DFT results

zinc-blende HgTe / DFT (LDA) / atomic volume 33.6 A^3/atom [experiment: volume = 33.85 Å³/atom (diffraction)]